Simulation summary

* Ba2 F2 S3 Sn1 in Pnma: DFT-r2SCAN atomic volume 24.0 Å³/atom; vs measured: volume 23.65 Å³/atom (diffraction)
* ordered InSe0.75S0.25 in R3m, carriers: electrons: HSE06 without spin-orbit coupling, at 300 K electron density-of-states effective mass (HSE06 without spin-orbit coupling) 0.15 m_e
* Ti2InN MAX phase: phonons alone in r2SCAN, at 300 K electron mean free path λ at 300 K (r2SCAN, with any SOC correction) 6.7 nm, resistivity due to electron-phonon scattering at 300 K 33.65 μΩ cm
* As2 Rb5 Sb2 (201) in C2/m: DFT-r2SCAN specific surface energy 0.24 J/m²
* dititanium carbide (Ti2C) in Fd-3m: r2SCAN with spin-orbit coupling E_inv (r2SCAN, negative for inverted bands) -0.70 eV
* Cu3 Fe4 Nd1 O12 in Im-3: r2SCAN+U with independent particles and r2SCAN+U's gap variation of the optical absorption onset with polarisation 0.00 eV, high-frequency dielectric constant ε∞ in the independent-particle approximation 10.77, abs. coeff. (589 nm) 24.96 per μm
* Ge1 N1 Ti3 in Cmcm: linear response in r2SCAN electron-phonon coupling parameter λel-ph 0.33
* Al2 Pd5 Y1 in I4/mmm: DFT-r2SCAN G-modulus 64 GPa, Young's modulus 167 GPa
* Au1 Ca2 Cd5 in Amm2, spin-restricted: DFT-r2SCAN ρ_calc 7.26 g/cc, energy of cohesion 2.00 eV atom⁻¹, Fermi-level density of states 0.392 per eV per atom
* Ag1 Al2 Cu1 Te4 in I-4: DFT-r2SCAN bulk modulus B 52 GPa
* cubic CaTiO3 in Pm-3m, (100) surface: DFT-r2SCAN (remark: perhaps lowered by a distortion) specific surface energy 1.19 J/m²
* cubic gadolinium oxide: DFT-r2SCAN (remark: the magnetic order is undecided) net magnetic moment μ 0.00 μB per atom
* Ba2 Mo1 O4 in Immm: r2SCAN+U ρ_calc 6.52 g/cc, energy above the lowest-energy combination of other phases 14 meV atom⁻¹, Fermi-level density of states 0.11 per eV per atom
* Zr2AlC MAX phase in P63/mmc: anisotropic Eliashberg theory in r2SCAN anisotropic Eliashberg Tc with the r2SCAN functional (incl. SOC correction, if any) 0.3 K
* Cs1 Na1 O3 Ti1 in Cmcm: r2SCAN+rVV10 net magnetic moment μ 0.00 μB per atom
* B1 Y1 in R-3m: r2SCAN+D4 bulk modulus B 84 GPa
* Cu3 Pd4 in C2/m: DFT-r2SCAN square root of the Fermi-surface average of v_F² 4.64 10⁵ m/s, ħω_p,a 4.77 eV, unscreened plasma frequency along b 6.09 eV, c-axis plasma frequency 4.81 eV
* rhombohedral calcium uranate (01-12): DFT-r2SCAN specific surface energy 0.73 J/m²
* double perovskite Ca2AlNbO6: Boltzmann equation in r2SCAN wave-like tunneling fraction of the lattice thermal conductivity at 300 K calculated with r2SCAN 10.7 %, ratio of maximum to minimum directional lattice thermal conductivity at 300 K from the Boltzmann transport equation with the r2SCAN functional 1.12, lowest directional κL at 300 K (r2SCAN, phonon BTE) 6.33 W m-1 K-1, average frequency-normalised phonon broadening at 300 K at the r2SCAN level 1.9 %, average κL at 300 K (BTE, r2SCAN) 6.64 W m-1 K-1
* β-K2SO4-type barium orthosilicate: r2SCANh calculated band gap 6.25 eV
* dysprosium antimonide (DySb) in Fm-3m: DFT-r2SCAN principal plasma energy ratio ħω_p,mid/ħω_p,max 1, solar absorptance of a flat surface 60 %, light transmittance τv of a layer of thickness 10 nm under daylight illumination 36 %, localized surface plasmon resonance quality factor −ε1/ε2 at 532 nm 0.00, reflectance (532 nm) 38 %, ΔR between polarizations at 532 nm 0 points
* magnesium orthogermanate (Mg2GeO4) in Pnma: DD-r2SCANH with spin-orbit coupling calculated band gap 7.44 eV; vs measured: Mg2GeO4 (spinel, Fd-3m): optical gap 5.1 eV (film, spectroscopic ellipsometry)
* Na8 O18 Si7 in R-3m: DFT-HSE06 calculated band gap 6.50 eV
* C1 Co6 Ta2 in Fm-3m: DFT-r2SCAN bulk modulus B 241 GPa